| crystal | space group | system | experiment | theory | volume per atom [A^3/atom] |
|---|---|---|---|---|---|
| 15R-silicon carbide | - | - | SiC (P3m1): volume 10.35 Å³/atom (diffraction) | PET-OMat-S (machine-learned potential) | 10.5 |
| Ga2 Ge1 Te1 | I-42d, No. 122 | - | - | MS-PBEl | 26.9 |
| Se1 Sn3 Te2 | Immm, No. 71 | - | - | optB88-vdW | 32.2 |
| Cs2 F5 Zn1 | P4/mmm, No. 123 | +1% biaxial strain in the (001) plane | - | LDA | 19.1 |
| Mo1 Ta2 W1 | Fm-3m, No. 225 | - | - | HSE06 | 16.6 |
| Ir3 Ti5 | P4/mmm, No. 123 | - | - | AM05 | 14.8 |
| Y2CrN | R-3m | -1.5% biaxial strain in the (0001) plane | - | SevenNet-l3i5 (machine-learned potential) | 19.8 |
| Al1 As4 B2 Ga1 | Cm, No. 8 | - | - | PET-MAD-S 1.6 (machine-learned potential) | 17.9 |
| Ba1 Cl2 Hg1 O2 Sn1 | Cm, No. 8 | - | - | mBEEF | 24.2 |
| Cs1 Lu1 Se1 Te1 | R3m, No. 160 | - | - | r2SCAN | 34.7 |
| Hf1 Li3 Na1 S4 | P-43m, No. 215 | - | - | PBEsol | 23.9 |
| P1 Sc2 Sn1 | Cmcm, No. 63 | - | - | HSE06 | 21.3 |
| TaAs | I41md | at 12 GPa | - | optB88-vdW | 16.7 |
| C1 Ga1 Ti6 | R-3, No. 148 | - | - | PBEsol | 15.1 |
| Be4 Mg1 S1 Se4 | I-4m2, No. 119 | - | - | PET-MAD-S 1.6 (machine-learned potential) | 18.2 |
| Ga1 Si1 Ta4 | I422, No. 97 | - | - | MACE-MPA-0 (machine-learned potential) | 16.6 |